Simulation summary

| crystal | symmetry | system | observed | functional | remark | result |
|---|---|---|---|---|---|---|
| Ba4Hf3O10 | I4/mmm, No. 139 | ε_[001] = -2%, uniaxial | - | r2SCAN | doubtful | directionally averaged hole effective mass (harmonic mean) 1.487 m₀ |
| VTi2Si3C6 | P3m1 | at 8 GPa | - | HSE12s | - | N(E) within ~0.4 eV of EF 0.179 states/eV per atom |
| V2MoO8 | Cmm2 | - | - | PBEsol | - | directionally averaged hole effective mass (harmonic mean) 1.881 m₀ |
| C22H12Se4 | P-1, No. 2 | - | - | r²SCAN+rVV10 | - | electron band mass 1.90 m₀ |
| fct PtCo | - | - | ordered moment 1.7 μB (for Co, on a powder) | OFR2 | not the ground state | N(E) within ~0.4 eV of EF 1.219 states/eV per atom; largest on-site spin moment 1.700 Bohr magnetons |
| WSBr4 | P-1, No. 2 | at p = 2 GPa | - | HSE06+D3 | - | computed lowest direct bandgap 2.166 eV |
| rhombohedral graphite (C) | R-3m, No. 166 | - | C (diamond, Fd-3m): refractive index 2.42 (average index) | TASK | - | reflectance at 589 nm 26.15 %; index of refraction at 589 nm 2.430; Im(ñ) at 589 nm 1.181; index of refraction at 193 nm 0.814; Im(ñ) at 193 nm 0.901 |
| GaAlS3 | Cmc2_1, No. 36 | biaxially strained by -2.25% in the (010) plane | - | PET-OMAD-S+D3(BJ) (machine-learned potential) | - | strain energy per atom 11.41 meV/atom; half-trace of the in-plane stress tensor (compression negative) -4.526 GPa |